Relaxed structures from a DFT study of Ru on Mg's site in MgAl2O4 (Fd-3m)

They can include metastable forms and reference structures, such as a clean host or a free molecule. Learned potentials proposed many of the starting structures, and made any amorphous part.

A periodic cell (Al24Mg11O48Ru, charge +3, atomic moments summing to 0.9 μB), relaxed in r2SCAN with forces of up to 0.16 eV/Å left:
84
Lattice="-8.0847 -4.0424 4.0424 -4.0424 4.0424 8.0847 -4.0424 8.0847 -4.0424" pbc="T T T"
Al -4.024 5.963 -2.03
O -5.902 6.207 -1.936
O -4.111 6.219 -0.156
O -5.914 7.999 -0.143
Al -2.123 2.001 -0.002
O -10.036 3.997 -0.045
Al -7.973 4.062 -0.006
Al -6.03 6.082 -0.017
O -3.956 1.896 0.121
O -6.126 4.18 0.095
O -7.96 5.967 0.105
Mg -7.08 1.011 1.024
Ru -11.117 5.063 1.004
Mg -7.073 9.1 1.008
O -3.957 0.113 1.908
O -10.208 1.885 1.913
O -2.113 1.896 1.893
O -7.969 4.173 1.884
O -6.123 5.966 1.883
Al -2.122 0.006 2.019
Al -4.061 2.026 2.026
Al -6.028 4.044 2.017
Al -7.971 6.059 2.013
O -5.963 2.144 2.127
O -4.133 3.929 2.109
O -12.166 3.992 2.082
O -10.034 6.102 2.072
O -8.224 7.935 2.109
O -8.175 -0.161 2.165
Mg -5.061 -0.998 3.02
Mg -9.085 3.048 3.035
Mg -5.027 7.055 3.03
O -9.956 -0.161 3.945
O -4.147 2.132 3.928
O -5.939 3.952 3.916
O -8.225 6.147 3.896
O -10.011 7.933 3.893
O -8.141 -1.978 3.976
Al -8.075 0.095 4.046
Al -6.055 2.051 4.029
Al -4.037 4.033 4.012
Al -8.087 8.047 4.031
O -7.971 1.941 4.15
Al -12.125 4.063 4.145
O -6.183 0.111 4.155
O -10.235 4.173 4.151
O -12.012 5.968 4.157
Al -10.105 6.059 4.152
O -6.169 8.143 4.155
O -7.965 9.974 4.154
Mg -11.095 1.011 5.041
Mg -7.07 5.043 5.05
Mg -11.112 9.099 5.047
O -7.962 0.107 5.938
O -6.177 1.94 5.943
O -7.965 8.144 5.95
Al -6.07 0.096 6.047
O -12.025 4.18 5.991
O -3.908 4.15 5.961
O -10.237 5.966 5.997
Al -8.09 2.051 6.064
Al -10.102 4.044 6.093
Al -12.137 6.082 6.091
Al -6.047 8.04 6.072
O -9.992 2.144 6.158
O -8.202 3.952 6.182
O -5.916 6.137 6.205
O -14.056 6.209 6.219
O -12.263 7.998 6.206
Mg -9.101 -0.997 7.06
Mg -5.056 3.029 7.064
Mg -9.089 7.056 7.093
O -8.191 2.132 7.972
O -10.011 3.929 7.987
O -12.277 6.218 8.008
Al -10.095 2.026 8.06
Al -8.108 4.033 8.083
Al -14.149 5.962 8.097
O -10.212 0.113 8.164
O -12 1.896 8.164
O -6.157 4.151 8.212
Al -10.102 0.009 10.002
O -10.227 1.899 10.004
Al -12.122 1.999 9.999

A periodic cell (Al24Mg11O48Ru, charge +3, atomic moments summing to 2.8 μB), relaxed in r2SCAN with forces of up to 0.17 eV/Å left:
84
Lattice="-8.0847 -4.0424 4.0424 -4.0424 4.0424 8.0847 -4.0424 8.0847 -4.0424" pbc="T T T"
Al -4.027 5.927 -2.03
O -5.914 6.184 -1.937
O -4.115 6.196 -0.151
O -5.897 7.989 -0.165
Al -2.115 2.016 0.016
O -10.098 3.873 0.001
Al -7.978 4.039 0.004
Al -6.031 6.067 -0.026
O -3.949 1.902 0.128
O -6.135 4.169 0.097
O -7.973 5.953 0.095
Mg -7.073 1.014 1.031
Ru -11.117 5.049 1.009
Mg -7.067 9.093 0.989
O -3.955 0.114 1.913
O -10.206 1.851 1.914
O -2.098 1.885 1.903
O -7.988 4.184 1.885
O -6.131 5.968 1.874
Al -2.12 -0.013 2.007
Al -4.055 2.03 2.032
O -12.122 3.867 2.025
Al -6.028 4.05 2.017
Al -7.977 6.074 1.994
O -10.1 6.225 2.013
O -5.959 2.157 2.127
O -4.13 3.935 2.112
O -8.218 7.945 2.102
O -8.169 -0.151 2.164
Mg -5.07 -0.988 3.03
Mg -9.098 3.044 3.022
Mg -5.022 7.046 3.024
O -4.142 2.146 3.93
O -5.936 3.972 3.915
O -8.248 6.139 3.872
O -10.018 7.943 3.9
O -8.074 -1.864 4.04
O -9.955 -0.152 3.951
Al -8.07 0.125 4.048
Al -6.054 2.072 4.031
Al -4.033 4.043 4.014
Al -8.095 8.039 4.024
O -7.97 1.971 4.149
Al -12.116 4.038 4.142
O -10.235 4.184 4.133
O -12.024 5.952 4.145
Al -10.125 6.074 4.144
O -6.173 0.156 4.151
O -6.173 8.111 4.157
O -7.969 9.936 4.151
Mg -11.089 1.013 5.046
Mg -7.069 5.059 5.05
Mg -11.131 9.092 5.052
O -7.968 0.154 5.945
O -6.173 1.97 5.946
O -7.962 8.11 5.947
Al -6.07 0.127 6.048
O -12.022 4.169 5.984
O -3.908 4.163 5.974
O -10.247 5.968 5.989
Al -8.087 2.072 6.066
Al -10.102 4.05 6.092
Al -12.147 6.067 6.089
Al -6.041 8.033 6.078
O -9.992 2.157 6.161
O -8.204 3.972 6.184
O -5.891 6.128 6.229
O -14.057 6.186 6.207
O -12.285 7.99 6.223
Mg -9.09 -0.987 7.05
Mg -5.04 3.027 7.079
Mg -9.095 7.046 7.098
O -8.19 2.146 7.977
O -10.008 3.935 7.99
O -12.272 6.198 8.005
Al -10.088 2.031 8.065
Al -8.106 4.043 8.086
Al -14.15 5.928 8.094
O -10.206 0.114 8.165
O -11.992 1.902 8.171
O -6.145 4.163 8.212
Al -10.113 -0.012 10
O -10.216 1.886 10.019
Al -12.103 2.017 10.005

A periodic cell (Al52Mg25O104Ru, atomic moments summing to 3.7 μB), relaxed in r2SCAN:
182
Lattice="12.1271 4.0424 0 4.0424 0 12.1271 0 -12.1271 4.0424" pbc="T T T"
Mg 9.081 1.003 1.004
O 1.909 -2.138 1.907
O 9.985 -2.119 1.904
O 4.153 0.117 1.907
O 12.236 0.095 1.91
Al 2.024 -4.045 2.022
Al 8.077 -2.015 2.019
Al 6.062 0.003 2.024
Al 12.112 1.982 2.035
O 3.934 -4.152 2.13
O 6.168 -1.907 2.13
O 7.968 -0.108 2.133
O 10.19 2.104 2.143
Mg 7.07 -5.045 3.027
Mg 3.024 -1.003 3.023
Mg 11.102 -1.007 3.032
O 6.173 -8.193 3.931
O 3.935 -5.947 3.932
O 11.95 -5.867 3.865
O 2.133 -4.15 3.93
O 10.191 -4.12 3.919
O 7.966 -1.907 3.931
O 6.168 -0.106 3.934
Al 8.083 -8.083 4.038
Al 2.025 -6.056 4.04
Al 10.077 -6.044 4.031
Al 4.042 -4.036 4.041
Al 12.113 -3.999 4.028
Al 6.058 -2.016 4.041
Al 8.077 0 4.046
O 12.004 2.104 3.956
O 5.951 -3.927 4.15
Al 10.094 2.011 4.053
O 4.155 -10.217 4.153
O 1.91 -7.962 4.155
O 9.993 -7.968 4.152
O 8.183 -6.169 4.15
O 4.148 -2.126 4.15
O 12.238 -2.111 4.152
O 1.909 0.116 4.156
O 9.986 0.104 4.161
O 8.185 1.909 4.162
Mg 5.064 -7.06 5.047
Ru 1.013 -11.116 5.055
Mg 9.086 -3.016 5.056
Mg 5.058 1.012 5.063
Mg 13.144 1.002 5.062
O 9.994 -6.175 5.949
O 5.963 -10.211 5.953
O 8.184 -7.974 5.951
O 1.913 -6.152 5.954
O 4.152 -3.927 5.953
O 12.241 -3.919 5.951
O 5.952 -2.128 5.952
O 8.189 0.109 5.959
O 9.988 1.908 5.963
Al 4.071 -10.086 6.072
Al 10.077 -8.099 6.071
Al 2.037 -8.04 6.079
Al 8.084 -6.059 6.063
Al 6.064 -4.038 6.061
Al 4.041 -2.017 6.062
Al 12.126 -2.012 6.067
Al 2.022 0.001 6.066
Al 10.103 0 6.069
O 2.2 -9.908 6.242
O 11.949 -8.278 6.242
O 3.958 -8.161 6.186
O 6.177 -5.947 6.173
O 7.976 -4.15 6.169
O 2.131 -1.909 6.175
O 10.218 -1.908 6.173
O 3.931 -0.107 6.175
O 12.016 -0.107 6.179
Mg 7.074 -9.093 7.084
Mg 11.128 -5.06 7.062
Mg 3.038 -5.044 7.081
Mg 7.076 -1.016 7.075
O 3.952 -9.979 7.994
O 2.144 -8.163 7.999
O 10.194 -8.208 7.993
O 7.977 -5.952 7.971
O 6.178 -4.15 7.97
O 3.932 -1.908 7.974
O 12.021 -1.906 7.975
O 10.218 -0.11 7.976
Al 2.031 -10.087 8.114
Al 4.054 -8.069 8.095
Al 12.117 -8.1 8.113
Al 6.069 -6.057 8.086
Al 8.092 -4.045 8.077
Al 10.112 -2.024 8.08
Al 4.04 0.002 8.084
Al 12.128 0.005 8.086
Al 14.149 2.027 8.087
O 5.962 -7.965 8.203
O 4.16 -6.16 8.201
O 12.24 -6.177 8.198
O 10.005 -3.938 8.186
O 8.204 -2.137 8.184
O 5.953 0.112 8.185
O 14.04 0.117 8.196
O 12.238 1.916 8.197
Mg 9.088 -7.071 9.1
Mg 5.049 -3.039 9.084
Mg 13.133 -3.019 9.105
Mg 9.101 1.016 9.089
O 4.158 -7.963 10.003
O 12.236 -7.976 10.007
O 5.958 -6.166 9.999
O 14.038 -6.17 10.008
O 8.204 -3.942 9.985
O 10.006 -2.139 9.987
O 4.154 0.117 9.994
O 12.238 0.116 9.996
O 14.041 1.919 9.998
Al 8.08 -10.105 10.112
Al 6.067 -8.078 10.111
Al 4.043 -6.055 10.107
Al 12.125 -6.063 10.108
Al 10.11 -4.048 10.098
Al 8.097 -2.033 10.092
Al 6.073 -0.014 10.077
Al 14.15 0.008 10.107
Al 12.129 2.027 10.106
O 6.173 -9.99 10.222
O 7.975 -8.192 10.222
O 10.216 -5.957 10.215
O 12.018 -4.154 10.213
O 3.933 -4.147 10.216
O 6.187 -1.938 10.189
O 14.257 -1.901 10.216
O 7.995 -0.122 10.195
O 10.217 2.133 10.215
Mg 3.031 -9.082 11.117
Mg 11.111 -9.099 11.12
Mg 7.085 -5.053 11.112
Mg 11.115 -1.01 11.107
Mg 15.168 3.039 11.125
O 6.243 -0.193 11.948
O 7.973 -9.994 12.021
O 6.174 -8.19 12.021
O 14.258 -8.192 12.017
O 12.014 -5.952 12.016
O 3.928 -5.948 12.014
O 10.215 -4.156 12.012
O 8 -1.938 12.002
O 14.256 -0.105 12.016
O 12.016 2.135 12.014
Al 6.065 -10.101 12.128
Al 8.084 -8.084 12.132
Al 10.105 -6.064 12.127
Al 4.039 -4.045 12.124
Al 12.122 -4.039 12.122
Al 6.079 -2.061 12.111
Al 14.143 -2.014 12.123
Al 8.114 -0.014 12.116
O 4.152 -10.211 12.228
O 9.995 -7.975 12.24
O 8.195 -6.173 12.24
O 5.955 -3.948 12.236
O 14.03 -3.922 12.229
O 4.155 -2.139 12.239
O 12.23 -2.125 12.232
O 10.007 0.113 12.236
Mg 5.058 -7.058 13.128
Mg 13.131 -7.075 13.131
Mg 9.105 -3.041 13.14
O 5.951 -10.217 14.038
O 8.192 -7.975 14.042
O 9.996 -6.173 14.04
O 12.226 -3.924 14.03
Al 4.032 -10.086 14.121
Al 10.103 -8.084 14.149
Al 14.136 -4.027 14.137
O 3.92 -8.161 14.234
Al 8.086 -6.063 14.15
O 14.238 -5.936 14.238
O 12.015 -8.191 14.257
O 6.176 -5.951 14.259
Mg 7.066 -9.098 15.167
Al 10.108 -10.102 16.166

A periodic cell (Al52Mg25O104Ru, charge +2), relaxed in r2SCAN:
182
Lattice="12.1271 4.0424 0 4.0424 0 12.1271 0 -12.1271 4.0424" pbc="T T T"
Mg 9.104 1.01 1.007
O 1.905 -2.126 1.902
O 10.01 -2.15 1.922
O 4.147 0.112 1.904
O 12.24 0.09 1.906
Al 2.03 -4.063 2.025
Al 8.094 -2.029 2.028
Al 6.091 -0.012 2.027
Al 12.131 1.951 2.016
O 3.929 -4.154 2.131
O 6.179 -1.913 2.13
O 7.993 -0.113 2.131
O 10.244 2.157 2.115
Mg 7.057 -5.051 3.029
Mg 3.044 -1.025 3.044
Mg 11.111 -1.013 3.033
O 6.164 -8.202 3.935
O 3.927 -5.955 3.935
O 10.242 -4.179 3.95
O 2.129 -4.145 3.928
O 7.984 -1.912 3.934
O 6.181 -0.107 3.927
O 12.034 2.157 3.905
Al 8.065 -8.089 4.035
Al 10.037 -6.066 4.048
Al 2.029 -6.046 4.04
O 12.042 -5.978 3.957
Al 4.048 -4.041 4.045
Al 12.13 -3.975 4.049
Al 6.071 -2.024 4.045
Al 8.096 0.001 4.039
Al 10.111 2.023 4.041
O 1.902 0.116 4.144
O 10.012 0.124 4.145
O 8.212 1.92 4.139
O 4.144 -10.227 4.159
O 1.904 -7.985 4.163
O 10.007 -7.967 4.16
O 8.176 -6.174 4.157
O 5.954 -3.932 4.155
O 4.158 -2.132 4.153
O 12.24 -2.116 4.159
Mg 5.053 1.005 5.045
Ru 1.011 -11.119 5.051
Mg 5.047 -7.075 5.053
Mg 9.096 -3.036 5.056
Mg 13.138 1.015 5.054
O 10.004 -6.178 5.95
O 8.204 0.119 5.943
O 10.008 1.924 5.942
O 5.972 -10.223 5.95
O 8.178 -7.971 5.951
O 1.908 -6.157 5.955
O 4.151 -3.93 5.954
O 12.241 -3.941 5.951
O 5.956 -2.129 5.953
Al 4.11 -10.113 6.06
O 2.107 -10.024 6.15
O 12.043 -8.172 6.15
Al 10.038 -8.081 6.061
Al 2.016 -8.018 6.063
Al 8.062 -6.054 6.074
Al 6.059 -4.038 6.066
Al 4.046 -2.026 6.062
Al 12.117 -1.999 6.076
Al 10.109 0.008 6.064
Al 8.092 2.026 6.054
Al 14.151 4.033 6.083
O 3.905 -8.224 6.158
O 6.164 -5.954 6.175
O 7.975 -4.153 6.178
O 2.13 -1.907 6.174
O 10.215 -1.91 6.173
O 3.927 -0.109 6.166
O 12.017 -0.101 6.176
Mg 7.075 -9.097 7.08
Mg 3.034 -5.038 7.078
Mg 11.096 -5.034 7.095
Mg 7.085 -1.009 7.053
O 3.905 -10.014 7.947
O 2.114 -8.224 7.95
O 10.242 -8.18 7.948
O 7.973 -5.956 7.976
O 6.169 -4.153 7.979
O 3.934 -1.908 7.976
O 12.013 -1.912 7.976
O 10.212 -0.106 7.976
Al 4.039 -8.088 8.08
Al 6.055 -6.065 8.082
Al 8.074 -4.038 8.093
Al 10.098 -2.012 8.091
Al 4.039 -0.01 8.067
Al 12.126 0.004 8.091
Al 14.147 2.014 8.088
Al 2.016 -10.111 8.153
Al 12.129 -8.082 8.153
O 5.939 -7.984 8.18
O 4.138 -6.187 8.184
O 12.24 -6.18 8.188
O 9.984 -3.921 8.208
O 8.182 -2.119 8.207
O 5.955 0.111 8.174
O 14.037 0.108 8.197
O 12.238 1.912 8.199
Mg 9.098 -7.073 9.095
Mg 5.051 -3.031 9.097
Mg 13.135 -3.033 9.093
Mg 9.094 1.012 9.097
O 4.142 -7.99 9.979
O 12.236 -7.973 10.014
O 5.943 -6.186 9.986
O 14.033 -6.178 10.013
O 8.181 -3.922 10.009
O 9.985 -2.12 10.01
Al 6.063 0.002 10.035
O 4.162 0.115 10.006
O 12.239 0.106 10
O 14.039 1.904 9.997
Al 6.061 -8.09 10.095
Al 4.036 -6.074 10.099
Al 12.115 -6.055 10.129
Al 10.1 -4.036 10.117
Al 8.083 -2.021 10.108
Al 14.146 -0.009 10.105
Al 12.13 2.016 10.103
O 6.175 -9.998 10.199
O 7.974 -8.195 10.208
O 10.215 -5.951 10.216
O 3.935 -4.159 10.216
O 12.019 -4.152 10.219
O 6.159 -1.886 10.241
O 14.257 -1.922 10.216
O 7.95 -0.096 10.242
O 10.216 2.128 10.22
Mg 3.031 -9.091 11.116
Mg 11.113 -9.1 11.134
Mg 7.072 -5.076 11.106
Mg 11.139 -1.023 11.12
Mg 15.147 3.017 11.104
O 7.975 -9.999 12.012
O 6.169 -8.203 12.011
O 14.263 -8.194 12.027
O 3.933 -5.973 12.015
O 12.016 -5.954 12.028
O 10.214 -4.15 12.022
O 7.949 -1.888 12.033
O 6.151 -0.089 12.042
O 14.264 -0.119 12.022
O 12.026 2.135 12.02
Al 6.074 -10.102 12.1
Al 8.086 -8.084 12.12
Al 10.1 -6.064 12.132
Al 4.036 -4.071 12.116
Al 12.127 -4.047 12.136
Al 6.062 -2.094 12.127
Al 14.152 -2.034 12.13
Al 8.156 -0.002 12.13
Al 10.125 2.022 12.119
O 4.157 -10.221 12.22
O 9.995 -7.975 12.237
O 8.191 -6.176 12.236
O 5.952 -3.956 12.236
O 4.16 -2.128 12.242
O 12.248 -2.143 12.248
O 10.018 0.108 12.239
O 14.047 -3.949 12.252
Mg 5.057 -7.085 13.139
Mg 13.137 -7.076 13.144
Mg 9.094 -3.032 13.141
O 5.95 -10.224 14.046
O 8.194 -7.976 14.033
O 9.993 -6.177 14.04
Al 4.048 -10.111 14.081
Al 10.103 -8.085 14.143
Al 8.088 -6.068 14.146
O 12.249 -3.945 14.053
Al 14.15 -4.048 14.152
O 3.949 -8.224 14.287
O 12.017 -8.195 14.265
O 6.171 -5.963 14.264
O 14.286 -5.971 14.286
Mg 7.087 -9.084 15.148

A periodic cell (Al52Mg25O104Ru, charge +4, atomic moments summing to 1.8 μB), relaxed in r2SCAN:
182
Lattice="12.1271 4.0424 0 4.0424 0 12.1271 0 -12.1271 4.0424" pbc="T T T"
Mg 9.116 1.006 1
O 10.031 -2.174 1.936
O 1.901 -2.127 1.89
O 4.151 0.11 1.899
O 12.246 0.062 1.901
Al 2.041 -4.088 2.027
Al 8.111 -2.042 2.039
Al 6.128 -0.026 2.033
Al 12.137 1.881 2.008
O 3.926 -4.16 2.126
O 6.194 -1.915 2.128
O 8.019 -0.121 2.132
O 10.278 2.188 2.094
Mg 7.032 -5.048 3.026
Mg 11.104 -1.016 3.034
Mg 3.051 -1.037 3.052
O 6.154 -8.211 3.94
O 3.923 -5.952 3.942
O 2.126 -4.136 3.922
O 7.996 -1.913 3.938
O 6.197 -0.103 3.92
O 12.056 2.187 3.872
Al 8.042 -8.091 4.028
Al 2.038 -6.024 4.041
O 12.11 -6.043 4.025
O 10.276 -4.21 3.973
Al 4.052 -4.035 4.043
Al 6.078 -2.025 4.046
Al 8.116 0.001 4.036
Al 10.12 2.027 4.04
Al 9.967 -6.066 4.056
Al 12.136 -3.911 4.058
O 1.892 0.12 4.142
O 10.035 0.141 4.138
O 8.236 1.93 4.122
O 4.146 -10.243 4.167
O 1.9 -7.99 4.176
O 10.009 -7.956 4.168
O 8.148 -6.174 4.16
O 5.952 -3.928 4.157
O 4.164 -2.129 4.15
O 12.245 -2.093 4.167
Mg 5.056 0.995 5.035
Ru 1.016 -11.124 5.051
Mg 5.041 -7.075 5.053
Mg 9.097 -3.038 5.065
Mg 13.141 1.019 5.058
O 6 -10.232 5.947
O 8.153 -7.966 5.948
O 10.002 -6.18 5.948
O 4.148 -3.921 5.949
O 5.955 -2.125 5.949
O 8.22 0.132 5.931
O 10.025 1.943 5.929
O 1.907 -6.131 5.958
O 12.246 -3.941 5.952
O 2.043 -10.09 6.088
Al 4.18 -10.125 6.057
O 3.874 -8.26 6.139
Al 9.971 -8.074 6.058
O 12.106 -8.108 6.085
Al 2.011 -7.949 6.065
Al 8.033 -6.043 6.085
Al 6.051 -4.031 6.068
Al 4.045 -2.024 6.055
Al 12.109 -1.973 6.089
Al 10.115 0.021 6.067
Al 14.152 4.022 6.109
O 6.149 -5.951 6.178
O 7.971 -4.153 6.182
O 2.124 -1.904 6.18
O 10.216 -1.902 6.173
O 3.921 -0.105 6.158
O 12.016 -0.089 6.182
Mg 7.103 -1.012 7.025
Mg 7.078 -9.1 7.089
Mg 3.041 -5.014 7.085
Mg 11.082 -5.02 7.113
O 3.873 -10.039 7.916
O 2.094 -8.258 7.922
O 10.272 -8.16 7.918
O 7.964 -5.96 7.977
O 6.164 -4.152 7.983
O 3.942 -1.907 7.973
O 12.012 -1.909 7.979
O 10.21 -0.103 7.98
Al 4.039 -0.022 8.045
Al 4.035 -8.093 8.074
Al 6.04 -6.066 8.079
Al 8.066 -4.035 8.1
Al 10.094 -2.005 8.098
Al 12.127 0.01 8.102
O 5.96 0.11 8.142
Al 14.152 2.01 8.098
Al 2.01 -10.117 8.222
Al 12.129 -8.078 8.225
O 5.922 -7.995 8.16
O 4.118 -6.204 8.17
O 12.243 -6.185 8.192
O 9.973 -3.911 8.222
O 8.172 -2.107 8.22
O 14.037 0.11 8.204
O 12.246 1.913 8.212
Mg 9.1 -7.067 9.096
Mg 5.046 -3.034 9.1
Mg 13.128 -3.036 9.094
Mg 9.094 1.016 9.098
O 4.131 -8.012 9.958
O 12.235 -7.974 10.044
O 5.93 -6.201 9.973
O 14.028 -6.185 10.039
O 8.168 -3.913 10.022
O 9.974 -2.111 10.026
Al 6.069 0.002 9.962
O 4.177 0.118 10.006
O 12.245 0.106 10.008
O 14.043 1.898 10.004
Al 8.103 -10.093 10.083
Al 6.06 -8.096 10.079
Al 4.027 -6.092 10.091
Al 10.096 -4.033 10.128
Al 8.084 -2.022 10.111
Al 14.147 -0.017 10.108
Al 12.139 2.016 10.108
O 6.182 -10 10.175
O 7.974 -8.194 10.198
O 10.215 -5.951 10.224
Al 12.105 -6.049 10.16
O 3.939 -4.175 10.218
O 12.021 -4.156 10.23
O 14.255 -1.935 10.22
O 10.221 2.12 10.225
O 6.143 -1.859 10.27
O 7.925 -0.082 10.274
Mg 3.033 -9.086 11.117
Mg 7.072 -5.108 11.091
Mg 11.169 -1.042 11.122
Mg 15.141 3.01 11.097
Mg 11.109 -9.107 11.161
O 7.976 -10.005 11.999
O 6.163 -8.213 11.997
O 14.271 -8.192 12.039
O 3.934 -6 12.011
O 12.012 -5.955 12.044
O 10.214 -4.15 12.03
O 14.273 -0.136 12.029
O 12.036 2.141 12.027
Al 6.087 -10.099 12.066
Al 8.086 -8.086 12.116
Al 10.092 -6.066 12.143
Al 4.033 -4.108 12.107
Al 6.058 -2.171 12.126
Al 14.157 -2.054 12.134
O 7.92 -1.864 12.052
O 6.089 -0.029 12.105
Al 8.231 -0.007 12.136
Al 10.149 2.021 12.11
O 4.166 -10.228 12.195
O 9.99 -7.976 12.242
O 8.186 -6.184 12.239
Al 12.127 -4.054 12.153
O 5.952 -3.99 12.234
O 4.167 -2.133 12.243
O 10.052 0.101 12.242
O 14.057 -3.973 12.272
O 12.262 -2.16 12.264
Mg 5.066 -7.097 13.138
Mg 9.095 -3.033 13.148
Mg 13.136 -7.079 13.153
O 5.951 -10.234 14.043
Al 4.058 -10.119 14.014
O 8.19 -7.983 14.03
O 9.983 -6.184 14.046
Al 10.095 -8.091 14.142
Al 8.086 -6.078 14.148
O 12.265 -3.964 14.075
Al 14.155 -4.058 14.159
O 3.973 -8.26 14.321
O 12.013 -8.19 14.271
O 6.166 -5.975 14.273
O 14.321 -5.994 14.321
Mg 7.097 -9.081 15.143

A periodic cell (Al52Mg25O104Ru, charge -2, atomic moments summing to 1.9 μB), relaxed in r2SCAN:
182
Lattice="12.1271 4.0424 0 4.0424 0 12.1271 0 -12.1271 4.0424" pbc="T T T"
Mg 9.09 1.042 1.002
O 10.033 -2.153 1.942
O 1.915 -2.119 1.909
O 4.167 0.125 1.93
O 12.243 0.131 1.921
Al 2.027 -4.01 2.011
Al 8.113 -2.02 2.033
Al 6.071 -0.001 2.019
Al 12.124 2.069 2.014
O 3.942 -4.137 2.11
O 6.198 -1.908 2.135
O 7.997 -0.112 2.134
O 10.185 2.098 2.175
Mg 7.077 -5.057 3.014
Mg 3.003 -0.969 3.007
Mg 11.148 -1.006 3.048
O 11.663 -6.81 3.576
O 6.123 -8.205 3.938
O 3.974 -5.89 3.924
O 2.149 -4.111 3.923
O 8.014 -1.917 3.945
O 6.204 -0.111 3.935
O 12.02 2.139 3.949
Al 10.048 -6.178 4.019
O 10.29 -4.259 3.969
Al 4.067 -4.013 4.013
Al 6.088 -2.014 4.034
Al 8.113 0 4.045
Al 7.994 -8.118 4.091
Al 2.059 -5.992 4.069
O 5.976 -3.914 4.134
O 4.164 -2.11 4.12
Al 10.12 2.026 4.054
O 4.16 -10.208 4.172
O 9.786 -8.133 4.226
O 2.077 -7.812 4.239
O 8.14 -6.193 4.155
Al 12.259 -4.1 4.162
O 12.273 -2.12 4.179
O 1.916 0.137 4.159
O 10.018 0.109 4.17
O 8.2 1.906 4.169
Ru 0.894 -10.41 4.934
Mg 9.163 -3.067 5.043
Mg 13.142 1.027 5.047
Mg 5.047 -7.041 5.051
Mg 5.089 1.003 5.064
O 4.173 -3.915 5.925
O 5.968 -2.123 5.929
O 5.963 -10.222 5.972
O 8.093 -7.973 6.01
O 9.915 -6.219 5.956
O 1.969 -6.047 5.999
Al 4.039 -2.026 6.023
O 8.215 0.113 5.952
O 10.002 1.916 5.964
Al 14.139 4.038 6.049
Al 4.079 -10.078 6.096
Al 10.065 -8.113 6.081
Al 2.104 -7.962 6.143
Al 8.058 -6.076 6.072
Al 6.08 -4.024 6.057
O 12.333 -3.77 6.108
Al 12.175 -1.951 6.096
O 3.935 -0.123 6.128
Al 10.117 0.011 6.077
O 11.943 -8.221 6.194
O 4.012 -8.133 6.248
O 6.161 -5.922 6.186
O 7.985 -4.143 6.165
O 2.13 -1.91 6.159
O 10.243 -1.893 6.175
O 12.029 -0.068 6.194
O 2.254 -9.871 6.302
Mg 11.2 -5.12 6.933
Mg 7.13 -1.05 7.045
Mg 7.042 -9.106 7.129
Mg 3.087 -4.975 7.126
O 3.944 -1.952 7.903
O 3.986 -9.966 8.035
O 10.187 -8.199 8.007
Al 12.123 -8.055 8.043
O 7.967 -5.931 7.988
O 6.188 -4.119 7.974
O 12.04 -1.843 8.017
O 10.224 -0.094 7.981
Al 4.094 -0.042 7.999
Al 2.046 -10.069 8.128
O 2.195 -8.129 8.06
Al 4.081 -8.056 8.138
Al 6.073 -6.026 8.108
Al 8.125 -4.04 8.074
Al 10.146 -2.029 8.08
Al 12.135 0.039 8.116
O 6.016 0.098 8.091
Al 14.169 2.048 8.107
O 5.975 -7.936 8.24
O 4.178 -6.129 8.238
O 12.251 -6.146 8.221
O 10.051 -3.956 8.16
O 8.246 -2.144 8.185
O 14.052 0.152 8.231
O 12.246 1.939 8.213
Mg 9.092 -7.051 9.097
Mg 5.047 -3.004 9.099
Mg 13.141 -2.995 9.118
Mg 9.088 1.019 9.087
O 4.234 -0.059 9.788
O 12.233 -7.968 9.994
O 4.176 -7.941 10.041
O 14.047 -6.167 10.018
O 5.971 -6.138 10.025
O 8.239 -3.941 9.987
O 10.036 -2.142 9.991
O 12.25 0.145 10.025
O 14.066 1.973 10.036
Al 8.098 -10.093 10.108
Al 6.081 -8.054 10.133
Al 12.131 -6.062 10.105
Al 4.056 -6.034 10.141
Al 10.139 -4.049 10.086
Al 8.118 -2.029 10.109
Al 6.09 -0.04 10.065
Al 14.166 0.057 10.143
Al 12.139 2.05 10.132
O 6.193 -9.972 10.203
O 7.984 -8.173 10.229
O 10.221 -5.949 10.224
O 3.944 -4.13 10.237
O 12.041 -4.146 10.234
O 6.234 -1.956 10.181
O 14.272 -1.88 10.241
O 8.014 -0.131 10.19
O 10.198 2.128 10.21
Mg 3.039 -9.085 11.126
Mg 11.116 -9.085 11.118
Mg 7.093 -5.017 11.13
Mg 11.126 -0.999 11.126
Mg 15.256 3.269 11.215
O 6.198 -0.15 11.943
O 7.99 -9.986 12.001
O 6.172 -8.192 12.027
O 14.267 -8.201 11.984
O 12.007 -5.956 12.014
O 10.232 -4.15 12.022
O 8.001 -1.921 12.015
O 14.265 -0.099 12.045
O 11.943 2.099 12.029
Al 6.079 -10.127 12.101
Al 8.074 -8.085 12.148
Al 10.101 -6.06 12.132
O 3.95 -5.939 12.053
Al 4.049 -4.008 12.145
Al 12.147 -4.043 12.142
Al 6.06 -1.982 12.12
Al 14.168 -2.01 12.146
Al 8.042 0.009 12.132
Al 10.071 2.001 12.12
O 4.164 -10.245 12.183
O 9.983 -7.973 12.244
O 8.19 -6.169 12.246
O 5.957 -3.91 12.238
O 14.061 -3.91 12.243
O 4.148 -2.117 12.234
O 9.982 0.097 12.245
O 12.256 -2.12 12.252
Mg 13.101 -7.122 13.105
Mg 9.116 -3.019 13.136
Mg 5.05 -7.099 13.186
O 5.966 -10.273 13.957
O 9.982 -6.179 14.04
Al 4.029 -10.224 14.089
O 8.15 -7.991 14.059
O 14.154 -5.928 14.146
O 12.248 -3.916 14.051
Al 10.067 -8.099 14.157
Al 8.073 -6.065 14.156
Al 14.184 -4.084 14.172
O 3.983 -8.301 14.32
O 11.971 -8.195 14.268
O 6.172 -5.923 14.263
Mg 6.938 -9.163 15.233
